Task: estimate the r²SCAN+rVV10 result for LaO6RbSe2 [C2/c, #15].
Answer: volume 17.2 Å³ per atom

Q: What does r²SCAN+rVV10 give for B3 BeS?
A: The volume is 14.4 Å³ per atom.

Q: What does r²SCAN+rVV10 give for CaO3Zn2 [Immm, #71]?
A: The volume is 11.4 Å³ per atom.

Task: estimate the GGA-PBEsol result for GaSbTi6 [Pm-3, #200].
Answer: volume 16.4 Å³ per atom

Task: estimate the r²SCAN+U+rVV10 result for rozenite (FeSO4·4H2O).
Answer: volume 8.6 Å³ per atom
Measurements on it find a volume of 9.04 Å³/atom (diffraction).

Q: What does r²SCAN give for AlLiO2 [I-42d, #122]?
A: The volume is 10.1 Å³ per atom.
Measurements on AlLiO2 (P41212) find a volume of 10.52 Å³/atom (diffraction).

Task: estimate the r²SCAN result for MnO2Sr [P2/c, #13].
Answer: volume 14.8 Å³ per atom

Task: estimate the r²SCAN result for Li2N2Th [P-3m1, #164].
Answer: volume 13.0 Å³ per atom
In the lab, Li2N2Th (P-3) shows a volume of 13.11 Å³/atom (diffraction).

Task: estimate the r²SCAN result for AlNi2Th [Pmma, #51].
Answer: volume 17.4 Å³ per atom

Task: estimate the r²SCAN result for Al3Hf2Ni [R-3m, #166].
Answer: volume 16.1 Å³ per atom

Task: estimate the r²SCAN result for full-Heusler Cu2InMn.
Answer: volume 14.7 Å³ per atom
As measured, it has a volume of 15.02 Å³/atom (diffraction).

Task: estimate the r²SCAN result for Au6Ga3Sr2 [R-3c, #167].
Answer: volume 20.7 Å³ per atom